Calculated properties

Calculations on defect chalcopyrite In2CdTe4 (P = 1 GPa) with PBEsol yield a cell volume per atom of 33.3 A^3/atom. As measured, In2CdTe4 (I-4) at ambient pressure has a volume of 34.10 Å³/atom (diffraction).
With WC, we obtain for HfZr3N2 (Amm2, orthorhombic) a near-Fermi-level density of states (DOS, window half-width ≈ 0.2 eV) of 0.492 states/eV per atom.
With r2SCAN, we obtain for BiAlCa2O6 (I4/m, tetragonal) a cell volume per atom of 11.8 A^3/atom.
With r2SCAN, we obtain for Rb3KBrCl3F4 (Amm2, orthorhombic) an εs of 8.0.
Calculations on NiRuMo2 (Pmmm, orthorhombic) with MACE-MPA-0 (machine-learned potential) yield an incompressibility of 241 GPa.
Calculations on Al2In3AsSb4 (R3m, rhombohedral) (under biaxial strain of -1.5% in the (0001) plane, other dimensions fixed) with r2SCAN yield a softest optical mode frequency at q = 0 (negative if unstable) of 27.88 cm-1.
With r²SCAN+D3(BJ), we obtain for SbAs2P9 (P1) a near-Fermi-level density of states (DOS, window half-width ≈ 0.4 eV) of 0.186 states/eV per atom and a highest phonon frequency at q = 0 for the cell used in the calculation of 433.7 cm-1.
With r2SCAN, we obtain for Sr3Ra3S2O4 (P-1, triclinic) an effective mass of electrons of 0.56 m0.
With PBEsol, we obtain for HfGeO4 (Pmn21, orthorhombic) a cell volume per atom of 10.9 A^3/atom. In experiments on HfGeO4 (I41/a), the volume is 10.34 Å³/atom (diffraction).
With PBEsol, we obtain for AlZnPTe (R3m, rhombohedral) a cell volume per atom of 23.8 A^3/atom.
Calculations on Hg4Zn2Se3S3 (P1, triclinic) with PET-OMAD-S (machine-learned potential) yield a polycrystalline shear modulus in the Voigt-Reuss-Hill approximation of 18.38 GPa, a Hill-averaged Young's modulus of 49.93 GPa, an isotropic Poisson ratio (VRH) of 0.358, a longitudinal sound velocity vl (polycrystalline) of 3.417 km/s, a transverse elastic wave velocity in the polycrystal of 1.607 km/s and a θD^el of 185.1 K.
With SevenNet-l3i5 (machine-learned potential), we obtain for L21 AlFe2Nb (+2% equibiaxial strain in (110)) an energy difference ΔE with respect to the unstrained lattice of 9.680 meV atom⁻¹ and a half-trace of the in-plane stress tensor (compression negative) of 5.745 GPa.
With PBEsol, we obtain for ScNa2CsCl6 (R3, rhombohedral) an εs of 8.0.
With AM05, we obtain for BaCu2Bi2 (P4/nmm) (remark: doubtful) a near-Fermi-level density of states (DOS, window half-width ≈ 0.2 eV) of 0.366 states/eV per atom.
With HSE06, we obtain for HgMgS2 (P3m1, trigonal) a softest optical mode frequency at q = 0 (negative if unstable) of 25.83 cm-1.
Calculations on WScN3 (Ama2, orthorhombic) (constrained to the YWN3 lattice) with HSE06 yield a theoretical band-gap energy of 2.00 eV.